Task: estimate the DFT (PBEsol) result for gamma′-Ni3Al (Pm-3m) (-1% axial strain in the [001] direction).
Answer: electronic density of states near the Fermi level (within about 0.2 eV) 0.896 states/eV per atom, mean carrier speed at the Fermi energy 2.384 10⁵ m/s, spin polarization near the Fermi level -38.02 %, largest single-site spin moment (m_max) 0.258 Bohr magnetons, strain-induced change in total energy 0.471 meV per atom and σ (uniaxial, tension positive) -1.321 GPa
When unstrained Ni3Al (cubic Cu3Au type (L1_2), Pm-3m) is measured, the ordered moment is 0.075 μB (for Ni, magnetisation).

Task: estimate the optB86b-vdW result for RuPt2RhAl2 (P-4m2).
Answer: electronic density of states near the Fermi level (within about 0.2 eV) 1.112 states/eV per atom

Q: What does HSEsol give for Ta2NbVN4 (Pmm2)?
A: The electronic density of states near the Fermi level (within about 0.2 eV) is 0.032 states/eV per atom.

Q: What does HISS give for Ag6Zn (C2/m)?
A: The electronic density of states near the Fermi level (within about 0.2 eV) is 0.238 states/eV per atom.

Task: estimate the LDA (VWN) result for Pd2In2Sn (P-3m1).
Answer: electronic density of states near the Fermi level (within about 0.2 eV) 0.287 states/eV per atom

Q: What does vdW-DF give for SrLaAuIn (F-43m)?
A: The electronic density of states near the Fermi level (within about 0.2 eV) is 0.804 states/eV per atom and the mean carrier speed at the Fermi energy is 3.975 10⁵ m/s.

Q: What does hybrid DFT (HSE06) give for hexagonal close-packed Zn (initial structure: hcp)?
A: The electronic density of states near the Fermi level (within about 0.2 eV) is 0.159 states/eV per atom and the mean carrier speed at the Fermi energy is 16.17 10⁵ m/s.

Task: estimate the DFT (r2SCAN) result for RhHf (Pm-3m).
Answer: electronic density of states near the Fermi level (within about 0.2 eV) 0.855 states/eV per atom and mean carrier speed at the Fermi energy 5.828 10⁵ m/s

Q: What does BLYP give for TiNbCN (I-4m2)?
A: The electronic density of states near the Fermi level (within about 0.2 eV) is 0.386 states/eV per atom.

Task: estimate the DFT (LDA) result for PtCu (Pmmn).
Answer: electronic density of states near the Fermi level (within about 0.2 eV) 0.843 states/eV per atom and mean carrier speed at the Fermi energy 3.580 10⁵ m/s

Task: estimate the HSE12s result for HgZnPb2Bi4 (I-4) (with the lattice vectors of HgZnSn2Bi4).
Answer: electronic density of states near the Fermi level (within about 0.2 eV) 0.120 states/eV per atom

Q: What does PBEsol+SOC give for BaPbO3 (R3m)?
A: The electronic density of states near the Fermi level (within about 0.2 eV) is 0.356 states/eV per atom.

Q: What does DFT (LDA) give for BaMgAu2Ga (I-4m2)?
A: The electronic density of states near the Fermi level (within about 0.2 eV) is 0.531 states/eV per atom.

Q: What does DFT (PBEsol) give for AgNb2B6 (P6/mmm) (with the lattice vectors of MgNb2B6)?
A: The electronic density of states near the Fermi level (within about 0.2 eV) is 0.318 states/eV per atom.

Q: What does WC give for Cu4Si (I4/m) (+2.25% axial strain in the [001] direction)?
A: The electronic density of states near the Fermi level (within about 0.2 eV) is 0.269 states/eV per atom.

Task: estimate the r2SCAN-L result for MgScAu2Si2 (P-6m2).
Answer: electronic density of states near the Fermi level (within about 0.2 eV) 0.337 states/eV per atom

Task: estimate the DFT (LDA) result for Ti2AlN (R-3m).
Answer: electronic density of states near the Fermi level (within about 0.2 eV) 0.444 states/eV per atom, mean carrier speed at the Fermi energy 3.265 10⁵ m/s, ħω_p (directional average) 3.559 eV, bare in-plane plasma frequency ωp,ab 3.483 eV, c-axis Drude plasma frequency 3.705 eV and orientationally averaged ρλ figure of merit 15.73 10⁻¹⁶ Ω m²

Q: What does HSEsol give for CaLaS2 (P4/mmm)?
A: The electronic density of states near the Fermi level (within about 0.2 eV) is 0.241 states/eV per atom and the mean carrier speed at the Fermi energy is 9.812 10⁵ m/s.

Q: What does DFT (PBEsol) give for Ti2ZnGa (I4/mmm) (on the lattice of Ti2ZnSn)?
A: The electronic density of states near the Fermi level (within about 0.2 eV) is 1.012 states/eV per atom, the mean carrier speed at the Fermi energy is 3.246 10⁵ m/s, the ħω_p (directional average) is 4.302 eV, the bare in-plane plasma frequency ωp,ab is 4.632 eV, the c-axis Drude plasma frequency is 3.552 eV and the orientationally averaged ρλ figure of merit is 9.531 10⁻¹⁶ Ω m².

Q: What does optB88-vdW give for NbTiPtSe6 (P3m1)?
A: The electronic density of states near the Fermi level (within about 0.2 eV) is 0.397 states/eV per atom.

Q: What does DFT (PBEsol) give for NbRh3 (Pm-3m) (-1% biaxial strain in the (111) plane)?
A: The electronic density of states near the Fermi level (within about 0.2 eV) is 0.538 states/eV per atom, the mean carrier speed at the Fermi energy is 5.416 10⁵ m/s, the strain-induced change in total energy is 5.659 meV per atom and the mean in-plane stress (negative in compression) is -6.553 GPa.

Task: estimate the revTPSS result for Nb2TiMo3 (Cmm2).
Answer: electronic density of states near the Fermi level (within about 0.2 eV) 1.014 states/eV per atom

Task: estimate the DFT (r2SCAN) result for YNiB2 (Amm2) (at 6 GPa).
Answer: electronic density of states near the Fermi level (within about 0.2 eV) 0.582 states/eV per atom and mean carrier speed at the Fermi energy 2.822 10⁵ m/s

Task: estimate the hybrid DFT (HSE06) result for BaAu (P63/mmc) (with the lattice vectors of BaIr).
Answer: electronic density of states near the Fermi level (within about 0.2 eV) 0.626 states/eV per atom and mean carrier speed at the Fermi energy 4.580 10⁵ m/s